DFT results

Crystal & Space group & Case & experiment & Functional & Remark & Result \\
\hline
NiPtHf$_2$Si$_2$ & R3m, No. 160 & - & - & DFT-PBEsol & without LO-TO splitting & ω$_{max}$(Γ) 316 cm^-1 \\
W$_5$Ta & C2/m, No. 12 & - & - & HSE12s & - & lowest q = 0 optical phonon frequency ν$_{opt}$ (minus sign if imaginary) 140.1 cm^-1 \\
Ni$_6$Rh$_3$V$_2$Ta & C2/m, No. 12 & - & - & HISS & - & N(E) within ~0.4 eV of E$_F$ 0.369 states/eV per atom \\
VHf$_2$ & C2/m, No. 12 & - & - & HSE12s & - & calculated E$_{gap}$ 0.00 eV \\
MgVH6 & R-3m & - & - & DFT-PBEsol & - & net spin moment 0.02 μ_B/atom \\
In$_2$NaBr$_3$ & C2/m, No. 12 & 50% unlike-species pairs, C2 ordering & - & DFT (LDA) & doubtful: it includes the strain energy of another functional's geometry & ΔE vs. Immm order 0.152 meV per atom \\
scandium phosphide (ScP) & P$\bar{6}$m2, No. 187 & - & - & WC & - & N(E) within ~0.2 eV of E$_F$ 0.149 states/eV per atom \\
SrAu2Ga2 & Fddd & - & - & DFT-HSE06 & doubtful: it includes the strain energy of another functional's geometry & ΔE$_f$ -0.50 eV atom⁻¹ \\
GaInCu$_2$S$_4$ & I$\bar{4}$2m, No. 121 & under 1.5 GPa & - & PET-OMAD-S (machine-learned potential) & - & atomic volume 19.1 Å³/atom \\
ordered VSi$_{0.5}$Ge$_{0.5}$ & Fm$\bar{3}$m, No. 225 & under 12 GPa & - & DFT-r2SCAN & - & atomic volume 12.7 Å³/atom \\
BiAgSr & P$\bar{6}$m2, No. 187 & - & - & PET-MAD-S 1.6 (machine-learned potential) & - & compression modulus 39 GPa \\
TiNbPb2As2 & P4mm & - & - & PET-OMAD-S (machine-learned potential) & - & atomic volume 20.9 Å³/atom \\
chalcopyrite CuAlS2 & I-42d & -1% biaxial strain in the (001) plane & unstrained CuAlS2 (chalcopyrite, I-42d): band gap 3.5 eV & WC & - & calculated lowest direct bandgap 2.072 eV \\
C$_{20}$H$_{20}$AsF$_6$O$_4$S$_{12}$ & P$\bar{1}$, No. 2 & under 4 GPa & - & PBEsol+D3 & - & N(E) within ~0.4 eV of E$_F$ 0.066 states/eV per atom \\
scandium niobate (ScNbO$_4$) & C2/c, No. 15 & - & ScNbO4 (monoclinic wolframite-type, P2/c): band gap 4.8 eV (powder, UV-vis diffuse reflectance) & BLYP & - & calculated E$_{gap}$ 3.34 eV \\
monoclinic AgBa2Fe2N3 & Cc, No. 9 & - & - & MACE-MPA-0 (machine-learned potential) & - & compression modulus 58 GPa \\
C$_{12}$H$_{16}$HgN$_2$S$_8$ & C2/m, No. 12 & - & - & HSE06+D3(BJ) & doubtful & direction-averaged hole mass m$_h$ (harmonic mean) 2.462 mₑ \\
Pb$_4$S$_2$SeTe & R$\bar{3}$m, No. 166 & 20% unlike-species pairs, R$\bar{3}$m ordering & - & DFT-HSE06 & - & calculated E$_{gap}$ 0.83 eV \\
Fe2Al3 & P-3m1 & - & - & DFT-r2SCAN & not the ground state & net spin moment 0.85 μ_B/atom \\
alpha-strontium metasilicate & - & uniaxially strained by +2.4% along [010] & unstrained SrSiO3 (C2/c): volume 14.87 Å³/atom (293 K, diffraction) & PET-OMat-S (machine-learned potential) & - & atomic volume 15.6 Å³/atom \\
Co$_2$UGe$_2$ & I4/mmm, No. 139 & +2.4% biaxial strain in (001), no Poisson relaxation & - & SevenNet-l3i5 (machine-learned potential) & without LO-TO splitting & ω$_{max}$(Γ) 252 cm^-1 \\
ordered Hf$_{0.75}$Zr$_{0.25}$O$_2$ & I$\bar{4}$2m, No. 121 & biaxial ε$_∥$ = +1%, (001) plane & - & DFT-PBEsol & without LO-TO splitting & ω$_{max}$(Γ) 682 cm^-1 \\
cobalt monoboride (CoB) & Pnma, No. 62 & biaxial ε$_∥$ = +1.5%, (100) plane & unstrained CoB (Pnma): band gap 0 eV (a metal, no gap) & TPSS & - & calculated E$_{gap}$ 0.00 eV \\
Co$_2$MoW$_2$Si$_4$ & P3m1, No. 156 & - & - & SCAN & doubtful: it includes the strain energy of another functional's geometry & ΔE$_f$ 0.02 eV atom⁻¹ \\
AgAcTeO$_6$ & P312, No. 149 & - & - & rSCAN & doubtful: it includes the strain energy of another functional's geometry & ΔE$_f$ -1.63 eV atom⁻¹ \\
hexagonal Gd2O3 & P-3m1 & +1% biaxial strain in the (10-10) plane & - & optB86b-vdW+U+SOC & - & net spin moment 2.78 μ_B/atom \\
4H-germanium carbide & P6$_3$mc, No. 186 & - & - & DFT-PBEsol & - & direction-averaged hole mass m$_h$ (harmonic mean) 0.457 mₑ \\
Ir$_4$Ta$_4$NaBa$_3$ & I4mm, No. 107 & - & - & SG4 & - & ΔE$_f$ -0.15 eV atom⁻¹ \\
1T-silicon ditelluride & - & uniaxially strained by -3% along [11$\bar{2}$0] & - & rVV10 & - & N(E) within ~0.2 eV of E$_F$ 0.511 states/eV per atom; Fermi-surface average of v$_F$ 5.172 10⁵ m/s; ΔE vs. the undeformed cell 3.970 meV per atom; applied uniaxial stress (σ > 0 for tension) -1.514 GPa \\
nickel diselenide (NiSe$_2$) & P$\bar{3}$m1, No. 164 & - & - & rVV10 & - & N(E) within ~0.2 eV of E$_F$ 0.511 states/eV per atom; Fermi-surface average of v$_F$ 4.538 10⁵ m/s; E − E$_{pyrite}$ -47.26 meV per atom \\
CoScC & P4$_2$/mmc, No. 131 & opposite spins on successive (001) layers & - & WC & - & N(E) within ~0.4 eV of E$_F$ 0.675 states/eV per atom \\
potassium uranate (K$_2$UO$_4$) & Cmmm, No. 65 & - & K2UO4 (I4/mmm): formation enthalpy -1921 kJ/mol (298.15 K, National Bureau of Standards evaluation of thermochemical measurements) & DFT-PBEsol & - & ΔE$_f$ -2.62 eV atom⁻¹ \\